DFT results

We ran r²SCAN on AlRe4O12 (aluminum rhenium oxide) (P2_1/c) and found that its average volume per atom is 11 Å³/atom.
When ThCr2Si2-type SrCo2P2 is calculated with r²SCAN, the average volume per atom is 16 Å³/atom. Experimentally, it has a volume of 16.71 Å³/atom (diffraction).
When Bi2NbO5 (bismuth niobium oxide) (P2/c) is calculated with r2SCAN+rVV10, the average volume per atom is 15 Å³/atom.
When YFe4Si2 (yttrium iron silicide) (Pnnm) is calculated with r²SCAN, the average volume per atom is 14 Å³/atom.